Simulation summary

formula, space group, case, functional, cell volume per atom [Å³/atom], measured
SrPd2As2, I4/mmm, -, DFT (PBE), 20.4, -
Cu3TeS3Cl, R3m, +0.8% biaxial strain parallel to (0001), DFT (PBE), 20.8, "unstrained Cu3TeS3Cl (R3m): volume 20.34 Å³/atom (293 K, diffraction)"
YLaSiGeO7, P1, +2.4% biaxial strain in the (010) plane, MACE-MPA-0 (machine-learned potential), 15.0, -
KLaSn2O6, P4/mmm, uniaxial [001] strain of -3%, SevenNet-l3i5+D3(BJ) (machine-learned potential), 13.4, -
CsGeFI2, Pm, -, optB88-vdW, 35.6, -
TiSiO4, Pmma, -, DFT (r2SCAN), 20.3, -
AsVSe4, P-6m2, -, DFT-LDA, 20.5, -
WMo3S8, Cm, uniaxial [010] strain of +1%, PBE+D3(BJ), 17.3, -